First-principles data

crystal & symmetry & case & method & remark & result & experimental value \\
\hline
Mg₃SeTe₂ & No. 156 & - & DFT (PBE) & - & calculated band gap 1.8 eV & - \\
Ag₂Ga₃ & No. 164 & - & DFT (PBEsol) & - & formation energy 0.0 eV per atom & - \\
Pd₄SiGe₃ & No. 11 & pressurized to 9 GPa & r2SCAN meta-GGA & - & density of states within about 0.4 eV of the Fermi level 0.252 states/eV per atom & - \\
wurtzite gallium monophosphide & - & uniaxial [0001] strain of -0.8% & GW (G₀W₀@PBE) & - & calculated smallest direct gap 1.956 eV & GaP (wurtzite, P63mc): band gap = 2.13 eV (nanostructure, 4 K) \\
LaBiAl₂O₆ & No. 155 & -0.75% (0001) biaxial strain & DFT (PBE) & - & lattice constant a 5.372 Å; lattice constant c 13.19 Å; density 7.523 g/cm³; mean distance to the nearest neighbour 2.019 Å; shortest distance from Al to its first shell of neighbours 1.913 Å; longest distance from Al to its first shell of neighbours 1.924 Å & - \\
HfZrS₄ & No. 115 & - & DFT (PBE) & without LO-TO splitting & highest zone-center phonon frequency 367 cm⁻¹ & - \\
Ti2HfCN2 & Imm2 & - & PET-OMAD-S (machine-learned potential) & - & volume 10 Å³ per atom & - \\
Y2ScInN4 & R3m & +2.4% biaxial strain in the (11-20) plane, other dimensions held & DFT (PBEsol) & - & mean electron effective mass 0.36 electron masses & - \\
NaCl-type zirconium monoboride & - & in the ZrC lattice & PET-OMat-S (machine-learned potential) & - & shear modulus (Hill average) 75.06 GPa; Young's modulus (Hill average) 203.3 GPa; elastic constant C11 504.1 GPa; elastic constant C12 96.36 GPa; elastic constant C44 32.56 GPa; Poisson's ratio (Hill average) 0.354 & - \\
TaVN & No. 156 & in the TaNbN lattice & r2SCAN meta-GGA & - & density of states within about 0.2 eV of the Fermi level 0.531 states/eV per atom; mean Fermi velocity 4.226 10⁵ m/s & - \\
Cd3ZnSe4 & P3m1 & - & DFT (PBE) & - & mean electron effective mass 0.07 electron masses & - \\
CdZrNi₂In & No. 65 & uniaxial [001] strain of +1% & r2SCAN meta-GGA & - & density of states within about 0.2 eV of the Fermi level 0.568 states/eV per atom & - \\